[HSE06+D3] Sc2VTe5 (C2/m, monoclinic): calculated electronic band gap = 0.56 eV
[DFT (r2SCAN)] Y6Fe3Ni (R-3m, rhombohedral): calculated electronic band gap = 0.00 eV
[hybrid DFT (HSE06)] arsenic triselenide (As2Se3) (P2_1/m, monoclinic): calculated electronic band gap = 0.90 eV [experiment: As2Se3 (amorphous): optical gap = 1.75 eV (approximate)]
[r2SCAN+U+rVV10] V2WO7 (P2_1/c, monoclinic): calculated electronic band gap = 0.87 eV
[r2SCAN+U] Ag3NiNbO5 (P-1, triclinic): calculated electronic band gap = 1.46 eV
[r2SCAN+rVV10] LaMnSbTe (P4/nmm, tetragonal): calculated electronic band gap = 0.00 eV
[hybrid DFT (HSE06)] Ni3Ta7O19 (P6_3/m, hexagonal): calculated electronic band gap = 1.53 eV
[DFT (r2SCAN)] Pd2VO6 (P4_2/mnm, tetragonal): calculated electronic band gap = 0.08 eV
[r2SCAN+U+rVV10] BiNi2TiO6 (C2/m, monoclinic): calculated electronic band gap = 0.00 eV
[hybrid DFT (HSE06)] Th3Ni3Bi4 (I-43d, cubic): calculated electronic band gap = 0.99 eV
[DFT (r2SCAN)] Ag2IrGa (I4/mmm, tetragonal): calculated electronic band gap = 0.00 eV
[hybrid DFT (HSE06)] CaV3O8 (C2/m): calculated electronic band gap = 2.45 eV
[DFT (r2SCAN)] MgThN2 (Pnma): calculated electronic band gap = 0.76 eV
[DFT (r2SCAN)] Ba3Nb16O23 (Cmmm): calculated electronic band gap = 0.00 eV
[hybrid DFT (HSE06)] LiCa3RuO6 (R-3c, rhombohedral): calculated electronic band gap = 2.85 eV
[hybrid DFT (HSE06)] BaC2O4·H2O (C2/m, monoclinic): calculated electronic band gap = 4.83 eV
[hybrid DFT (HSE06)] aluminum phosphate (AlPO4) (P2_1, monoclinic): calculated electronic band gap = 7.43 eV [experiment: AlPO4 (phase not stated): optical gap = 8.1 eV]
[DFT (r2SCAN)] CrIrSi2 (P2_1/c, monoclinic), spin-unpolarized: calculated electronic band gap = 0.00 eV
[r2SCAN+rVV10] Sc3AsSe6 (C2/m): calculated electronic band gap = 1.25 eV
[GW (G0W0@r2SCAN)] K5Ti2F13 (Cm): calculated electronic band gap = 7.98 eV
[r2SCAN+rVV10] Pb3CdZn2O6(OH)6 (P2_1/c, monoclinic): calculated electronic band gap = 0.70 eV
[hybrid DFT (HSE06)] La13Gd3O23 (P3m1): calculated electronic band gap = 1.29 eV
[hybrid DFT (HSE06)] Cd2TeSe (R3m): calculated electronic band gap = 1.06 eV
[hybrid DFT (HSE06)] ordered In0.25Ga0.75N (I-42m, tetragonal): calculated electronic band gap = 2.15 eV [experiment: In0.25Ga0.75N (alloy, P63mc): band gap = 2.55 eV (film, 105 nm, 295 K, optical transmission)]
[hybrid DFT (HSE06)] KCoAs (P4/nmm, tetragonal): calculated electronic band gap = 0.00 eV
[r2SCAN+rVV10] NaGaSn7 (R3m): calculated electronic band gap = 0.00 eV
[DFT (r2SCAN)] BaBiCuF7 (P-1, triclinic): calculated electronic band gap = 1.59 eV
[evGW0] KAuSe2 (P4/mbm): calculated electronic band gap = 2.02 eV
[DFT (r2SCAN)] Mn3Te4 (Cmmm): calculated electronic band gap = 0.00 eV
[DFT (r2SCAN)] Hg5W18O54 (P-62m): calculated electronic band gap = 0.00 eV
[hybrid DFT (HSE06)] Si2O3F2 (R-3m, rhombohedral): calculated electronic band gap = 7.74 eV
[r2SCAN+rVV10] CaY2Po4 (C2/m, monoclinic): calculated electronic band gap = 0.89 eV